r2SCAN+rVV10 predicts that trigonal tellurium has a magnetic moment of 0.00 μB per atom. r2SCAN predicts that GdTlZn (P6_3/mmc) has a theoretical density of 10.16 g/cm^3, a ΔE vs. competing phases of 40 meV/atom, a cohesive energy Ec of 2.91 eV per atom and a density of states at the Fermi energy of 0.45 per eV per atom. r2SCAN+U, with HSE06's ε∞ predicts that CoGe2O7Sr2 (P-42_1m) has a static k value of 9.1. HSE06 predicts that thulium(III) telluride (Tm2Te3) (Fddd) (remark: 4f levels left out) has a theoretical electronic band gap of 1.22 eV. Meep, on r2SCAN with the gap of HSE06 gives IrO9V3 (C2/c) a WGP ER (λ = 248 nm) of 20.4 dB and a wire-grid polarizer transmittance at 248 nm of 50 %. r2SCAN gives Zr4TaN4 (I4/m) a magnetic moment of 0.00 μB per atom. r2SCAN predicts that PrGeSi (Imma) has a median-to-maximum ratio of the plasma frequencies along the three principal axes of 0.81, a flat-surface absorptance averaged over the solar spectrum of 36 %, a daylight transmittance at a film thickness of 10 nm of 24 %, a localized surface plasmon resonance quality factor −ε1/ε2 at 633 nm of 0.40, a reflectance R at λ = 633 nm of 62 % and a ΔR between polarizations at 633 nm of 16 points. Boltzmann equation in r2SCAN gives tin(IV) selenide (SnSe2) (Fd-3m) a r2SCAN BTE coherent share of κ_lat at 300 K of 6.03 %, a highest-to-lowest directional ratio of lattice thermal conductivity κl at 300 K obtained by solving the BTE with r2SCAN force constants of 1.00, a lattice contribution to the thermal conductivity along the least conducting axis at 300 K, calculated by solving the BTE with the r²SCAN functional of 3.68 W/m·K, a mean relative phonon linewidth at 300 K (BTE, r2SCAN) of 1.67 % and a r2SCAN direction-averaged lattice thermal conductivity κL at 300 K of 3.68 W/m·K. Experiment gives SnSe2 (P-3m1) a thermal conductivity of 6.9 W/(m K) (single crystal, in the basal plane, 300 K, laser flash). r2SCAN gives GeNZr3 (Cmcm) (spin-orbit: if heavy) a r2SCAN electron-phonon resistivity at 300 K in the lowest-resistivity direction, including any SOC correction of 19.95 micro-ohm cm, a ratio of worst-direction to best-direction resistivity in r2SCAN, after any SOC correction of 4.03, a ρph(77 K) from Ziman's formula (r2SCAN, with any SOC correction) of 4.18 micro-ohm cm, a temperature coefficient of the phonon-limited resistivity at 300 K of 0.393 % per K, a Drude relaxation time at 300 K (r2SCAN, with any spin-orbit correction) of 12.6 fs and a plasma frequency (r2SCAN, with any SOC correction) of 3.25 eV. rev-vdW-DF2 predicts that GeTe4Zr (Cmc2_1) has a magnetic moment of 0.00 μB per atom. r2SCAN gives the (152) facet of Al4As4CdSe (Imm2) a γ_surf of 0.73 J/m2. derived from AMSET without the carriers' screening of phonons (r2SCAN's bands fitted to HSE06's, with spin-orbit coupling), and from the phonons' Boltzmann equation (r2SCAN) predicts that AuCsSe2Zn (Cmme) has a peak n-type ZT at 900 K with the lattice thermal conductivity scaled from 300 K of 1.663. Meep, on r2SCAN predicts that LiSr3Tl (Cmcm) has a WGP ER (λ = 248 nm) of 6.6 dB and a wire-grid polarizer transmittance at 248 nm of 29 %. r2SCAN gives MgZr8 (C2/m) a V/N of 23.2 Å^3/atom. r2SCAN gives wurtzite-derived zinc titanium nitride a theoretical density of 4.90 g/cm^3, a ΔE vs. competing phases of -57 meV/atom and a cohesive energy Ec of 5.00 eV per atom. r2SCAN gives ordered In0.5Ga0.5AlO3 (C2/c) (temperature: 300, grain: 1) a phonon thermal conductivity κph in the direction where it is highest, from the Boltzmann equation with r2SCAN at 300 K of 7.70 W/m·K, an average LTC at 300 K excluding isotope scattering, from r2SCAN Boltzmann transport calculations of 6.32 W/m·K, a proportion of heat-carrying phonon scattering due to four-phonon interactions in an r2SCAN BTE calculation at 300 K of 5.5 %, a r2SCAN BTE mean free path Λ50 at 50% thermal conductivity accumulation at 300 K of 47.6 nm, a lattice thermal conductivity κa at 300 K from r2SCAN BTE calculations of 5.81 W/m·K and a phonon thermal conductivity along b at 300 K from r²SCAN Boltzmann transport calculations of 5.41 W/m·K. r2SCAN predicts that Ca2Ga4Sr (Immm) (spin-orbit: if heavy) has a ρph(300 K) along the most conductive axis of 34.45 micro-ohm cm, a ratio of the largest to the smallest principal resistivity of 2.75, a ρph(77 K) from Ziman's formula (r2SCAN, with any SOC correction) of 8.20 micro-ohm cm, a temperature coefficient of the phonon-limited resistivity at 300 K (r2SCAN, with any spin-orbit correction) of 0.354 % per K, a Drude relaxation time at 300 K (r2SCAN, with any spin-orbit correction) of 9.5 fs and a plasma frequency (r2SCAN, with any SOC correction) of 3.33 eV. AMSET without the carriers' screening of phonons (r2SCAN's bands fitted to HSE06's, with spin-orbit coupling) gives brownmillerite Sr2In2O5 (Ima2) a μe (AMSET, 600 K) of 18 cm²/(V s), a (S²σ)_max (n-type, T = 600 K, AMSET) of 1.7 μW/(cm K²), an n-type Seebeck coefficient S (10¹⁹ cm⁻³, 600 K, AMSET) of -227 uV/K, a ZT at optimal n-type doping (T = 600 K, assumed κL) of 0.09, a second-best-axis μn at 600 K computed with AMSET of 18 cm²/(V s) and a 1/τ_POP (electrons, pure crystal, 600 K) of 271.4 per ps. r2SCAN gives the (210) facet of C5Y4 (Pbam) a γ_surf of 1.33 J/m2. r2SCAN+rVV10 gives the (111) facet of AuSbSr2 (Fm-3m) (remark: may be polar) a γ_surf of 0.74 J/m2. r2SCAN+D4 predicts that F2O3Te2 (P-1) has a V/N of 14.4 Å^3/atom. r2SCAN predicts that Au2InMg3 (Pmc2_1) has a spectral bandwidth of optical hyperbolicity of 0.00 eV, a C* of 2, a L* value of 89.1, a red–green coordinate a* of 2, a b* (yellowness/blueness) of 0.0 and a lowest plasma energy ħω_p over all polarisations of 5.38 eV. Boltzmann equation in r2SCAN gives As4Ba3Si2 (C2/c) a r2SCAN BTE coherent share of κ_lat at 300 K of 13.00 %, a highest-to-lowest directional ratio of lattice thermal conductivity κl at 300 K obtained by solving the BTE with r2SCAN force constants of 1.46, a lattice contribution to the thermal conductivity along the least conducting axis at 300 K, calculated by solving the BTE with the r²SCAN functional of 0.97 W/m·K, a mean relative phonon linewidth at 300 K (BTE, r2SCAN) of 2.10 % and a r2SCAN direction-averaged lattice thermal conductivity κL at 300 K of 1.1 W/m·K. phonons alone in PBEsol, at 300 K predicts that C4HfTa3 (Pm-3m) has a 300 K mean free path of conduction electrons of 5.9 nm.